First-principles data

With BLYP, we obtain for Ni3Sn4 [C2/m] a bulk elastic modulus of 75 GPa.

With B3LYP, Reuss's bound, as under hydrostatic pressure, we obtain for bütschliite K2Ca(CO3)2 a bulk elastic modulus of 39 GPa. In the lab, it shows a bulk modulus of 46.9 GPa (single crystal, 295 K, single-crystal and powder synchrotron XRD in a diamond anvil cell).